DFT results

Within GGA-PBEsol, LuAuSnS3 in Cmcm is found to have a hole mass (harmonic mean over directions) of 0.364 m_e.
Within HSE, tetragonal CsNaBr2 in P4/nmm (on the lattice of CsAgBr2) is found to have a mean electron effective mass of 0.36 electron masses.
rhombohedral LaCdPS in R-3m (+1.8% shear strain between [0001] and [1-100]) was studied in r²SCAN, where its mean distance to the nearest neighbour equals 2.735 Å, its shortest distance from P to its first shell of neighbours equals 2.706 Å and its longest distance from P to its first shell of neighbours equals 2.746 Å.
Within GGA-PBEsol, orthorhombic Ca2Zn4AlSi3 in C222 (remark: without LO-TO splitting) is found to have a highest zone-center phonon frequency of 308 cm⁻¹.
trigonal In3Ga5Se5S3 in P3m1 (at 2 GPa) was studied in HSE06+D3, where its change in volume equals -6.476 %.
Within PET-MAD-S 1.6 (machine-learned potential), tetragonal V4N3 in I4/mmm is found to have a formation energy of -1.2 eV per atom.
Within DFT-LDA, cubic HfFe2Al in Fm-3m (remark: doubtful: the smearing may have much effect on the result) is found to have a spin polarisation near the Fermi level of -45.77 % and a largest spin moment on one atom of 0.366 μB.
Within r²SCAN-L, PtPd5 in C2/m is found to have a density of states within about 0.2 eV of the Fermi level of 2.160 states/eV per atom.
Within r²SCAN, orthorhombic GeSiO4 in Cmmm (on the lattice of SnSiO4) is found to have a calculated smallest direct gap of 1.955 eV.
Zn2Cd3SSe4 in Imm2 was studied in HSE, where its calculated smallest direct gap equals 1.956 eV.
Ti3Fe2Co in Cm was studied in GGA-PBEsol, where its density of states within about 0.2 eV of the Fermi level equals 0.924 states/eV per atom, its spin polarisation near the Fermi level equals 24.75 % and its largest spin moment on one atom equals 1.875 μB.
Within r²SCAN, R-Nb2O5 in C2/m (-1.2% uniaxial strain along [001]) is found to have a volume of 14 Å³ per atom. Experiment gives unstrained Nb2O5 (C2/m) a volume of 14.64 Å³/atom (diffraction).